DFT results

perovskite F₃KZn was studied in PBEsol, where its volume equals 13.3 Å³/atom. In the lab, it shows a volume of 13.29 Å³/atom (diffraction).